First-principles data

| Compound | Symmetry | System | Method | Remark | Result | experiment |
|---|---|---|---|---|---|---|
| TiCoAgAl | I-4m2 | - | DFT-PBEsol | - | D(E) averaged from about 0.2 eV below to about 0.2 eV above EF 0.916 states/eV per atom; average vF 2.262 10⁵ m/s | - |
| Ag4AlSnSb2 | P-4m2, no. 115 | - | DFT-HSE06 | - | D(E) averaged from about 0.2 eV below to about 0.2 eV above EF 0.238 states/eV per atom | - |
| TiVSi | P4/nmm | on the lattice of HfVSi | DFT-r2SCAN | - | D(E) averaged from about 0.2 eV below to about 0.2 eV above EF 0.583 states/eV per atom; single-crystal elastic constant C11 134.8 GPa; single-crystal elastic constant C12 137.7 GPa; single-crystal elastic constant C13 49.92 GPa; single-crystal elastic constant C33 264.1 GPa; single-crystal elastic constant C44 84.06 GPa | - |
| YCdAl | P63/mmc, no. 194 | - | BEEF-vdW | - | D(E) averaged from about 0.2 eV below to about 0.2 eV above EF 0.719 states/eV per atom | - |
| TaRh | P21/m | - | M06-SX | - | D(E) averaged from about 0.2 eV below to about 0.2 eV above EF 0.407 states/eV per atom; average vF 7.429 10⁵ m/s | - |
| bcc Fe | - | - | WC | - | D(E) averaged from about 0.2 eV below to about 0.2 eV above EF 0.947 states/eV per atom; average vF 4.265 10⁵ m/s; near-EF spin polarization 42.35 %; max. atomic spin moment ms 2.098 μ_B | ordered moment = 2.2 μB (bcc, for Fe, 0 K, neutron diffraction) |
| double perovskite Ba2FeMoO6 | - | (110)-plane biaxial strain: -1.6% | DFT-r2SCAN | - | D(E) averaged from about 0.2 eV below to about 0.2 eV above EF 0.175 states/eV per atom; near-EF spin polarization -100 %; max. atomic spin moment ms 3.887 μ_B; energy relative to the unstrained structure 7.185 meV per atom; mean in-plane normal stress in the tension-positive convention -5.316 GPa | Ba2FeMoO6 (Fm-3m): ordered moment = 4.1 μB (for Fe, give or take 0.1, at 10 K, by neutron diffraction, on a powder) |
| La2Ni3ZnSb4 | P-4m2 | - | AM05 | doubtful: the average over energy may be far from the value at the Fermi level itself, and can even change the other way | D(E) averaged from about 0.2 eV below to about 0.2 eV above EF 0.403 states/eV per atom | - |
| TiZrVTe6 | Cm, no. 8 | (001)-plane biaxial strain: +1.6% | rVV10 | - | D(E) averaged from about 0.2 eV below to about 0.2 eV above EF 0.666 states/eV per atom; near-EF spin polarization 62.04 %; max. atomic spin moment ms 1.614 μ_B; energy relative to the unstrained structure 3.095 meV per atom; mean in-plane normal stress in the tension-positive convention 0.942 GPa | - |
| Ti3SbO2 | P-3m1, no. 164 | pressurized to 9 GPa | r²SCAN+SOC | - | D(E) averaged from about 0.2 eV below to about 0.2 eV above EF 0.754 states/eV per atom | - |
| LuZrFeGe2 | C2/m, no. 12 | - | rev-vdW-DF2 | - | D(E) averaged from about 0.2 eV below to about 0.2 eV above EF 0.678 states/eV per atom | - |
| PdNi3Au3In3 | P3m1, no. 156 | - | DFT-HSE06 | - | D(E) averaged from about 0.2 eV below to about 0.2 eV above EF 0.335 states/eV per atom | - |
| YbCoIn5 | P4/mmm, no. 123 | - | SCAN+rVV10 | - | D(E) averaged from about 0.2 eV below to about 0.2 eV above EF 0.378 states/eV per atom | - |
| Zr2Mn3Al | R-3m, no. 166 | pressurized to 5 GPa | optPBE-vdW | - | D(E) averaged from about 0.2 eV below to about 0.2 eV above EF 1.058 states/eV per atom | - |
| Zr2VCu3 | P4/mmm, no. 123 | - | optPBE-vdW | - | D(E) averaged from about 0.2 eV below to about 0.2 eV above EF 1.098 states/eV per atom | - |
| NbMo2S3Se3 | P3m1, no. 156 | - | LDA+SOC | - | D(E) averaged from about 0.2 eV below to about 0.2 eV above EF 0.312 states/eV per atom | - |
| Pd4NiAuSn2 | Pmmm | - | DFT (LDA) | - | D(E) averaged from about 0.2 eV below to about 0.2 eV above EF 0.478 states/eV per atom | - |
| SrNiCuAu | Pm | +1% biaxial strain in the (100) plane | DFT-r2SCAN | - | D(E) averaged from about 0.2 eV below to about 0.2 eV above EF 0.465 states/eV per atom; energy relative to the unstrained structure 1.283 meV per atom; mean in-plane normal stress in the tension-positive convention 1.038 GPa | - |
| TaPtSe2Te2 | - | atomically thin sheet | DFT-r2SCAN | - | D(E) averaged from about 0.2 eV below to about 0.2 eV above EF 0.510 states/eV per atom | - |
| Au5Pd | P4/mmm, no. 123 | - | r²SCAN+rVV10 | - | D(E) averaged from about 0.2 eV below to about 0.2 eV above EF 0.307 states/eV per atom | - |
| SrPtMnGe2 | I-4m2 | - | MN15-L | - | D(E) averaged from about 0.2 eV below to about 0.2 eV above EF 0.370 states/eV per atom; near-EF spin polarization 25.62 %; max. atomic spin moment ms 4.173 μ_B | - |
| P2Br3I3 | P-6, no. 174 | pressurized to 3 GPa | r²SCAN+D3(BJ) | - | D(E) averaged from about 0.2 eV below to about 0.2 eV above EF 0.910 states/eV per atom | - |
| MgY2Ni4Si3 | P-4m2, no. 115 | (110)-plane biaxial strain: +1.5% | HSE12 | - | D(E) averaged from about 0.2 eV below to about 0.2 eV above EF 0.335 states/eV per atom | - |
| Sc4PtNi2Ga | R-3m, no. 166 | - | SCAN+rVV10 | - | D(E) averaged from about 0.2 eV below to about 0.2 eV above EF 0.590 states/eV per atom | - |